Computed values

crystal	symmetry	functional	remark	result	expt.
Cu3TaTe4	P-43m	the RPA on the volume (on r2SCAN's orbitals)	-	volume in the random-phase approximation 26.08 Å^3/atom	-
ZrTa2B6 (11-26) surface	No. 191	r2SCAN	-	WF 4.1 eV	-
NaCl-type yttrium monophosphide	-	r2SCAN+rVV10	-	calculated band-gap energy 0.0 eV	band gap = 1.0 eV
K2NaInAs2	No. 72	r2SCAN+rVV10	-	atomic volume 29 Å^3/atom	volume = 29.26 Å³/atom (diffraction)
Li2B2O4(OH)4 (010) surface	No. 14	r2SCAN+rVV10	-	surface energy σ 0.5 J/m^2	-
MnFe2Co3	No. 164	r2SCAN	-	atomic volume 12 Å^3/atom	-
Ga8O5(BO4)(BO3)3	No. 8	a fit to the RPA's screening (on r2SCAN's bands)	-	range-separation parameter 1.40 Å⁻¹	-
Ti3MnB4	No. 47	r2SCAN	the magnetic order is undecided	net magnetization 0.0 μ_B/atom	-